First-principles data

Task: estimate the HSE06 result for orthorhombic CuZn2AlS4 (space group Pmn2_1).
Answer: computed bandgap energy 3.22 eV

Task: estimate the PET-OMAD, quasi-harmonic to first order (on a structure that the potential relaxed and DFT didn't) result for cubic TiTaW2 (space group Fm-3m).
Answer: average linear thermal expansion coefficient at 300 K (machine-learning potential) 6.9 ppm/°C, average coefficient of linear thermal expansion between 300 and 1000 K from a machine-learned interatomic potential 7.1 ppm/°C, mean Grüneisen constant at 300 K using a machine-learned force field 1.73, linear thermal expansion coefficient along the a axis at 300 K from a machine-learning potential 6.9 ppm/°C, coefficient of thermal expansion in the b direction at 300 K calculated with a machine learning interatomic potential 6.9 ppm/°C and linear thermal expansion coefficient αc at 300 K calculated with a machine learning interatomic potential 6.9 ppm/°C

Q: What does r2SCAN+rVV10 give for orthorhombic ScC2N3Te (space group Pmma)?
A: The εs is 7.0.

Q: What does HSE06 give for NaBi5S8 (space group C2/m)?
A: The computed bandgap energy is 1.42 eV.

Task: estimate the r2SCAN result for cubic RhIr7 (space group Fm-3m).
Answer: atomic volume 14.2 Å³/atom

Task: estimate the r2SCAN result for GaF (space group P4/nmm).
Answer: computed bandgap energy 0.21 eV

Q: What does HSE06 give for wurtzite CuI?
A: The computed minimum direct band gap is 2.64 eV and the calculated density is 5.59 g cm⁻³.
Experimentally, CuI (F-43m) has a band gap of 2.95 eV. Experimentally, CuI (marshite, F-43m) has a density of 5.68 g/cm³ (measured specific gravity).

Task: estimate the r2SCAN result for monoclinic RbTaB2O6 (space group Cm).
Answer: hydrostatic piezoelectric coefficient dh 6.4 pC/N, maximum shear piezoelectric coefficient 60.5 pC/N and k²_max (thickness-shear mode) 26.2 %

Q: What does r2SCAN give for Ti2WMo3Re4 (space group R-3m)?
A: The atomic volume is 15.2 Å³/atom.

Q: What does r2SCAN give for tetragonal Zr2Re (space group I4/mmm)?
A: The net spin moment is 0.00 μ_B/atom.

Task: estimate the r2SCAN result for Ca7Mg5Te4O24 (space group P1).
Answer: E_f -2.51 eV/atom

Q: What does PBEsol, from the optical spectrum give for tetragonal CaMgPb2 (space group P4/mmm) (wavelength: 633, thickness: 10)?
A: The free-carrier plasma energy is 6.83 eV.